First-principles data

Formula; Symmetry; Case; measured; Method; Remark; Result
rock-salt SeSn; Fm-3m, cubic; Mo incorporated on the Sn sublattice, sublattice concentration 1/16; -; DFT (LDA); doubtful: the moment doesn't fit the electron count, so bands are partly filled on this k-mesh; calculated energy gap between occupied and unoccupied states 0.000 eV
Mg5Zn3O8; I4/mmm; Cu substituting for Mg (site 2 of 2), 1 in 10; -; DFT-HSE06; -; "calculated energy gap between occupied and unoccupied states 3.063 eV; total magnetic moment per cell 1 μB; max. atomic spin moment m_s 0.745 μB"
Pb2SSe; P4/nmm, tetragonal; Ag incorporated on the Pb sublattice (next to 1 S and 5 Se), sublattice concentration 1/16; -; DFT-PBEsol; -; calculated energy gap between occupied and unoccupied states 0.000 eV
TiS2; I41/amd; -; -; HSE12s; -; calculated energy gap between occupied and unoccupied states 0.047 eV
AsBiIn2; I-42d, tetragonal; Cd incorporated on the In sublattice, sublattice concentration 1/16; -; DFT-PBEsol; -; calculated energy gap between occupied and unoccupied states 0.000 eV
Ti4AlN3; P63/mmc; Pd substituting for Al, 25% Pd; -; rev-vdW-DF2; -; calculated energy gap between occupied and unoccupied states 0.000 eV
C2Ge2Si3Sn; C2, monoclinic; Ga incorporated on the Si sublattice (site 1 of 2), sublattice concentration 1/18; -; GFN1-xTB (tight binding); -; calculated energy gap between occupied and unoccupied states 0.000 eV
AuSb2S2; -; sheet; -; DFT-HSE06; -; calculated energy gap between occupied and unoccupied states 0.000 eV
zirconium palladium sulfide Zr2PdS4; I4_1/amd, tetragonal; -; -; HISS; -; calculated energy gap between occupied and unoccupied states 0.107 eV
lead cadmium tin telluride PbCdSn2Te4; P2/m, monoclinic; neutral Cd-on-Pb antisite, supercell size: 32 atoms; -; DFT-r2SCAN; -; calculated energy gap between occupied and unoccupied states 0.000 eV
laitakarite (Bi4Se3); R-3m; P substituting for Bi (3-fold site), 1 in 16; -; rVV10; -; calculated energy gap between occupied and unoccupied states 0.048 eV
VMoO5; P4/n; -; ordered moment = 0.41 μB (for V, 2 K, neutron powder diffraction); DFT-HSE06; -; "calculated energy gap between occupied and unoccupied states 2.463 eV; max. atomic spin moment m_s 0.767 μB"
Br2I2Zr; P-1, triclinic; neutral missing Br atom, supercell size: 30 atoms; -; PBE0; -; "calculated energy gap between occupied and unoccupied states 2.147 eV; total magnetic moment per cell 1 μB; max. atomic spin moment m_s 0.394 μB"
FeSi2; Cmce; Cu substituting for Si (site 1 of 2), 1 in 16; -; BEEF-vdW; doubtful: the moment doesn't fit the electron count, so bands are partly filled on this k-mesh; calculated energy gap between occupied and unoccupied states 0.000 eV
zirconium indium sulfide ZrIn15S16; Cm, monoclinic; -; -; vdW-DF3-opt1; -; calculated energy gap between occupied and unoccupied states 0.000 eV
Al6As3P2Sb; Pmm2, orthorhombic; neutral missing Al atom (site 6 of 6), supercell size: 24 atoms; -; DFT-r2SCAN; -; calculated energy gap between occupied and unoccupied states 0.000 eV